Computed values

(11-20) Cu3NiCo surface (R3m, rhombohedral), 6.2 Å film by PBEsol => specific surface energy 2.28 J m-2
CsMg4SbBi2 (P4/mmm, tetragonal), neutral Bi self-interstitial, 32-atom cell, from the pure elements by HSE06 (remark: doubtful: it includes the strain energy of another functional's geometry) => energy of formation 2.31 eV
ZrHfS2Se2 (C2/m, monoclinic), sheet, 5 layers by rVV10 => effective mass of electrons 0.46 m₀
zircon VScO4, Sn atom occupying a Sc lattice site, 1 in 6 by r2SCAN => total spin magnetic moment of the cell 1 μ_B, largest single-site spin moment (m_max) 0.158 μ_B
InTlNa2S4 (P2/m, monoclinic), As atom occupying a S lattice site (next to 2 In, 3 Na and 1 Tl), 1 in 16 by r2SCAN => calculated largest E_g near the Fermi energy 0.706 eV, calculated energy gap between occupied and unoccupied states 0.000 eV
Ga3Co4Hf2 (C2/m, monoclinic) by r2SCAN => density of states within about 0.2 eV of the Fermi energy 0.398 states/eV per atom, near-E_F spin polarization 19.05 %, largest single-site spin moment (m_max) 1.162 μ_B
BiSn2In9 (P4/mmm, tetragonal), neutral Bi antisite on the Sn site, 24-atom cell by HSE06 (remark: doubtful: the cells may differ in a second way, such as a distortion that only some of them made, so their differences needn't come from the stated change) => density of states within about 0.4 eV of the Fermi energy 0.441 states/eV per atom
(101) NiPtTa4 surface (P4/mcc, tetragonal), 3.9 Å film by EAM (force field) => specific surface energy 2.15 J m-2
RhY2Si3 (P63/mmc, hexagonal) by optB88-vdW (remark: doubtful: it includes the strain energy of another functional's geometry) => heat of formation -0.92 eV per atom
(100) InBiSe3 surface (Pnma, orthorhombic), 9.8 Å film by WC => calculated bandgap energy 0.81 eV [experimental value: InBiSe3 (alloy, R-3m): band gap 0.85 eV (film, optical)]
NiIn3 (P42/mnm) by PBEsol => density of states within about 0.4 eV of the Fermi energy 0.482 states/eV per atom
AlZn3Ca (I4mm, tetragonal) by PBEsol => bulk modulus B_0 62 GPa
1T-ZrTe2 (P-3m1, trigonal), Sc atom occupying a Zr lattice site, 1 in 9 by r2SCAN+D3(BJ) => substitutional energy -0.39 eV
(010) Fe2YLaCGe2 surface (Cm, monoclinic), 10.0 Å film by r2SCAN (remark: doubtful) => density of states within about 0.2 eV of the Fermi energy 0.417 states/eV per atom, near-E_F spin polarization 2.17 %, largest single-site spin moment (m_max) 2.162 μ_B
Ag3PSe4 (Pmn21, orthorhombic), Sb atom occupying a Se lattice site (site 1 of 3), 1 in 16 by r2SCAN => substitutional energy 1.15 eV
chalcopyrite GaCuSe2, Be atom occupying a Ga lattice site, 1 in 10 by PET-OMat-S (machine-learned potential) => substitutional energy -0.20 eV
(100) CuGd2O4 surface (I4/mmm, tetragonal), 7.7 Å film by PBEsol => avg. NN distance r_NN 2.064 Å, film thickness (nucleus to nucleus) 5.898 Å, shortest nearest-neighbor distance 1.857 Å
InTlSr2I6 (R3, rhombohedral), neutral I self-interstitial, 30-atom cell, from the pure elements by TM (remark: doubtful: it includes the strain energy of another functional's geometry) => energy of formation -0.33 eV
(10-10) Sn3Pt2RhLa3 surface (P-62m, hexagonal), 19.7 Å film by r2SCAN => avg. NN distance r_NN 2.900 Å, film thickness (nucleus to nucleus) 18.31 Å, shortest nearest-neighbor distance 2.760 Å
SnHfSe3 (P-1), Ta substituting for Hf, 1 in 6 by LDA => calculated energy gap between occupied and unoccupied states 0.000 eV
Al2Ag2S3Se (C2, monoclinic), P atom occupying a S lattice site (site 1 of 2), 1 in 12 by LDA => total spin magnetic moment of the cell 0.997 μ_B, largest single-site spin moment (m_max) 0.183 μ_B
SiSn (Cm, monoclinic), Ga atom occupying a Sn lattice site (next to 4 Si), 6.25% Ga by PBEsol => density of states within about 0.4 eV of the Fermi energy 0.127 states/eV per atom
V10Co (C2/m), (110) surface, 7.7 Å film by PBEsol => density of states within about 0.2 eV of the Fermi energy 1.324 states/eV per atom
Ba2LaPd4Sn3 (C222), Ca substituting for Ba, 1 in 6 by r2SCAN => density of states within about 0.4 eV of the Fermi energy 0.557 states/eV per atom